DFT results

C4NbSi3 [P-4m2]; MACE-MPA-0 (machine-learned potential); min. optical phonon freq. at Γ (imag. as negative) 132.8 1/cm
K6Si2O7 [P21/c]; r²SCAN; volume per atom 16.9 Å³/atom; vs measured: volume 17.05 Å³/atom (diffraction)
Al4CuNi3 [P4/mmm], uniaxially strained by +3% along [001], zero transverse strain; PBEsol; avg. NN distance rNN 2.513 angstrom; d_min(Cu–first shell) 2.545 angstrom; maximum distance from Cu to its first-shell neighbors 2.545 angstrom
hcp Ir [P63/mmc]; PBE (remark: without LO-TO splitting); highest Γ-point phonon frequency 198 1/cm